{"formula": "Au3Pt", "sg": "Pmmm, no. 47", "xc": "TM", "remark": "doubtful: it includes the strain energy of another functional's geometry", "formation energy [eV per atom]": 0.03}
{"formula": "CoMo2Ni", "sg": "I4/mmm, no. 139", "case": "(100)-oriented surface, 3.7 Å film", "xc": "SCAN+rVV10", "spin polarisation near the Fermi level [%]": -12.17, "largest spin moment on one atom [μB]": 1.571}
{"formula": "Ni5Si", "sg": "Cmmm, no. 65", "case": "(010)-oriented surface, 10.2 Å film", "xc": "HSE06", "remark": "doubtful", "spin polarisation near the Fermi level [%]": -46.07}
{"formula": "S2Se2UZr", "sg": "Pmn2_1, no. 31", "xc": "rev-vdW-DF2", "net magnetic moment [μB per atom]": 0.32}
{"formula": "Ca2CuGe2", "sg": "C2/m, no. 12", "case": "(010)-oriented surface, 8.6 Å film", "xc": "HSE06", "remark": "doubtful: it includes the strain energy of another functional's geometry", "surface energy [J/m²]": 1.08}
{"formula": "B19 PdTi", "xc": "SG4", "density of states within about 0.4 eV of the Fermi level [states/eV per atom]": 1.192}
{"formula": "Ga3In3STe5", "sg": "Cm, no. 8", "xc": "PET-OMat-S+D3(BJ) (machine-learned potential)", "shear modulus (Hill average) [GPa]": 13.26, "Young's modulus (Hill average) [GPa]": 33.25, "Poisson's ratio (Hill average)": 0.254}
{"formula": "Cu4YZn2", "sg": "I4/mmm, no. 139", "xc": "HISS", "calculated band gap [eV]": 0.00}
{"formula": "InAl3P4", "sg": "Cm", "case": "neutral H interstitial, 48-atom cell", "xc": "HSE06", "calculated widest gap near the Fermi level [eV]": 2.189, "calculated gap between filled and empty levels [eV]": 0.000}
{"formula": "C2SiTa", "sg": "Cm, no. 8", "xc": "SOGGA", "density of states within about 0.2 eV of the Fermi level [states/eV per atom]": 0.323}
{"formula": "AlCoCuTa", "sg": "P4mm, no. 99", "case": "Ir(Co) center, 1 in 8", "xc": "HSE12s", "density of states within about 0.4 eV of the Fermi level [states/eV per atom]": 0.400}
{"formula": "Al3Cu2HfNiSc2", "sg": "Amm2, no. 38", "xc": "r2SCAN", "calculated band gap [eV]": 0.00}
{"formula": "CGa2Ta4", "sg": "Pbam, no. 55", "case": "(100)-oriented surface, 10.8 Å film", "xc": "r2SCAN+SOC", "density of states within about 0.2 eV of the Fermi level [states/eV per atom]": 0.663}
{"formula": "Te6VZr2", "sg": "C2/m, no. 12", "case": "two-dimensional crystal, 1 layer", "xc": "LDA", "work function [eV]": 5.28}
{"formula": "Fr2KNiF6", "sg": "I4/mmm", "xc": "PBEsol", "lattice constant a [Å]": 6.269, "lattice constant c [Å]": 9.199}
{"formula": "Sc4SrZn5", "case": "(110)-oriented film, about 7 Å thick (on the ordered crystal's own axes)", "xc": "r2SCAN", "work function [eV]": 3.56}
{"formula": "AgAu2Zn4", "sg": "R-3m, no. 166", "case": "(10-11)-oriented surface, 3.7 Å film", "xc": "HSEsol", "calculated band gap [eV]": 0.00}
{"formula": "Ag2F8InNi", "sg": "P2/m, no. 10", "case": "neutral In(Ag) center, 24-atom cell", "xc": "rVV10", "mean outward shift of the defect site's first shell of neighbours [Å]": -0.222, "largest shift of a host atom [Å]": 0.554}
{"formula": "Ca3InGa", "sg": "Cmcm", "case": "(001) surface, 5.3 Å film", "xc": "vdW-DF-cx", "remark": "doubtful: it includes the strain energy of another functional's geometry", "surface energy [J/m²]": 0.80}
{"formula": "TaNb2WP4", "sg": "Pmm2", "case": "Hf substituting for Nb (site 2 of 2), 1 in 8", "xc": "r2SCAN+SOC", "density of states within about 0.4 eV of the Fermi level [states/eV per atom]": 0.298}
{"formula": "BaZrSiO5", "sg": "C2/c", "case": "neutral H interstitial, 32-atom cell", "xc": "r2SCAN+rVV10", "remark": "doubtful: differences from other cells or methods may come from unequal k-meshes, smearings or other settings", "largest spin moment on one atom [μB]": 0.552}
{"formula": "TaNbGe", "sg": "Pnma", "xc": "r2SCAN", "volume [Å³ per atom]": 17.0}
{"formula": "KHS (potassium sulfhydrate)", "sg": "Cmcm, no. 63", "case": "As(S) center, 1 in 8", "xc": "LDA", "remark": "doubtful: it includes the strain energy of another functional's geometry", "substitution energy [eV]": 3.07}
{"formula": "PdS2Y4", "sg": "Cmcm, no. 63", "case": "neutral C(i) center, 28-atom cell, from the pure elements", "xc": "r2SCAN", "formation energy [eV]": -0.11}
{"formula": "Ga2OSc6", "sg": "Fm-3m, no. 225", "case": "neutral Ga(Sc) center, 36-atom cell, from the pure elements", "xc": "optB86b-vdW", "remark": "doubtful: it includes the strain energy of another functional's geometry", "formation energy [eV]": 0.46}
{"formula": "CaLa5", "sg": "P4/mmm, no. 123", "case": "(110)-oriented surface, 5.1 Å film", "xc": "r2SCAN+SOC", "remark": "doubtful: it includes the strain energy of another functional's geometry", "surface energy [J/m²]": 0.69}
{"formula": "CuOSeY", "sg": "P4/nmm, no. 129", "case": "(100)-oriented surface, 7.7 Å film", "xc": "r2SCAN+D3(BJ)-ATM", "electron affinity [eV]": 2.27}
{"formula": "4H-SiC", "sg": "P63mc", "case": "Ni substituting for Si (site 1 of 2), 6.25% Ni", "xc": "r2SCAN50", "calculated gap between filled and empty levels [eV]": 0.000}
{"formula": "CoFe", "sg": "R-3m, no. 166", "xc": "PBEsol", "volume [Å³ per atom]": 10.9, "observed": "CoFe (Pm-3m): volume 11.66 Å³/atom (diffraction)"}
{"formula": "AsLaO8ScV", "sg": "I-4m2, no. 119", "xc": "DSH", "onset of strong absorption (10 per μm) [eV]": 6.751, "reflectance at 589 nm [%]": 9.175, "refractive index at 589 nm": 1.869, "extinction coefficient at 589 nm": 0.000, "refractive index at 193 nm": 2.365, "extinction coefficient at 193 nm": 0.015}
{"formula": "wurtzite-stannite CZGeS", "sg": "Pmn2_1, no. 31", "case": "Co(Cu) center, 12.5% Co", "xc": "HISS", "calculated widest gap near the Fermi level [eV]": 1.956, "calculated gap between filled and empty levels [eV]": 1.956, "net spin moment of the cell [μB]": 2, "largest spin moment on one atom [μB]": 1.863, "observed": "undoped Cu2ZnGeS4 (orthorhombic, Pmn21): band gap 2.1 eV"}
{"formula": "IrYZn", "sg": "Cmcm, no. 63", "case": "neutral V(Ir) center, 36-atom cell", "xc": "HSE06", "density of states within about 0.4 eV of the Fermi level [states/eV per atom]": 0.405}